We ran DFT (PBEsol) on tetragonal GePtO4 (space group I41md, tetragonal) (remark: doubtful) and found that its mean electronic dielectric constant ε∞ is 7.338 and its orientationally averaged refractive index in the long-wavelength limit is 2.709. When Na2CuAsSe4 (space group I-42m) (on the lattice of Na2CuAsS4) is calculated with DFT (PBEsol), the lowest zone-center optical phonon frequency (negative if imaginary) is -26.85 cm⁻¹. We ran DFT (PBEsol) on RbKCa2P2 (space group P4mm) and found that its θD from the mean sound velocity is 231.9 K. We ran r2SCAN meta-GGA on rhombohedral CaY2Al9 (space group R-3m, rhombohedral) and found that its ΔEf is -0.4 eV per atom. When hexagonal CuIn (space group P63/mmc, hexagonal) (-3% uniaxial strain along [1-100]) is calculated with r2SCAN meta-GGA (remark: doubtful: the k-mesh, or the interpolation on it, may be too coarse), the c is 4.938 Å and the shortest Cu nearest-neighbour distance is 2.469 Å. We ran AM05 on MgCd5Se2Te4 (space group P3m1) (remark: doubtful: it includes the strain energy of another functional's geometry) and found that its ΔEf is -0.5 eV per atom. When CsPSSe2 (space group Immm) (-1.6% uniaxial strain along [100]) is calculated with MS1, the atomic volume is 36 Å³/atom. When LaRuSi3 (space group I4mm) is calculated with r2SCAN meta-GGA, the lattice parameter a is 4.260 Å, the c is 9.985 Å, the density is 5.944 g/cm^3 and the avg. NN distance rNN is 2.521 Å. In the lab, it shows a = 4.263, c = 9.944 Å (BaNiSn3-type tetragonal, powder X-ray diffraction). When tetragonal Zr3Cu2 (space group I4/mmm, tetragonal) (at 4 GPa) is calculated with HSE06 hybrid DFT, the atomic volume is 18 Å³/atom. When LiNbO3-type ZnTiO3 (space group R3c, rhombohedral) (-0.8% uniaxial strain along [1-100]) is calculated with HSE06 hybrid DFT, the calculated band gap Eg is 4.5 eV. In experiments on unstrained ZnTiO3 (R-3), the band gap is 3.06 eV. We ran DFT (PBEsol) on rhombohedral Ta2Mo3 (space group R-3m, rhombohedral) and found that its ΔEf is -0.2 eV per atom. We ran WC on orthorhombic AlB4N5 (space group Imm2, orthorhombic) and found that its atomic volume is 7 Å³/atom. When hexagonal CsAcS2 (space group P63/mmc, hexagonal) is calculated with r2SCAN meta-GGA, the atomic volume is 35 Å³/atom. We ran DFT (PBEsol) on tetragonal Fe6TlGe (space group P4/mmm, tetragonal) and found that its atomic volume is 13 Å³/atom. When InTe (space group Fm-3m) is calculated with MS2, the density of electronic states g(E) within roughly 0.2 eV on either side of the Fermi level is 0.454 states/eV per atom and the ⟨vF⟩ is 10.21 10⁵ m/s. When monoclinic InMoO4F (space group C2/m, monoclinic) (+1.5% uniaxial strain along [001]) is calculated with r2SCAN+rVV10 (remark: doubtful: it relaxed to a cell whose proportions differ from the given one's by over 8%), the atomic volume is 16 Å³/atom. When Cs2NaInH6 (space group Fm-3m) (at 3 GPa) is calculated with PET-MAD-S 1.6 (machine-learned potential), the atomic volume is 16 Å³/atom. We ran r2SCAN meta-GGA on rhombohedral ordered Ge0.75Sn0.25 (space group R-3m, rhombohedral) and found that its density of electronic states g(E) within roughly 0.2 eV on either side of the Fermi level is 0.031 states/eV per atom. When monoclinic Ca6Se3TeS2 (space group C2/m, monoclinic) is calculated with WC (remark: doubtful: it includes the strain energy of another functional's geometry), the ΔEf is -2.0 eV per atom. We ran HSE06 hybrid DFT on tetragonal NbW3 (space group P4/mmm, tetragonal) and found that its θD from the mean sound velocity is 371.0 K. When Ca2Mg2AsSe2Cl (space group Imm2) is calculated with MVS, the hole effective mass (harmonic mean over directions) is 0.674 m_0. We ran SCAN+rVV10 on tetragonal Ir3InAl2 (space group P4/mmm, tetragonal) and found that its ΔEf is -0.8 eV per atom. We ran HSE06 hybrid DFT on chalcopyrite AgAlTe2 and found that its calculated band gap Eg is 2.1 eV. As measured, it has a band gap of 2.35 eV (chalcopyrite). We ran EAM (force field) on Ti3Mg2 (space group R-3m) (-2.4% biaxial strain in the (0001) plane) (remark: without LO-TO splitting) and found that its highest-frequency Γ mode without LO–TO splitting is 352 cm⁻¹.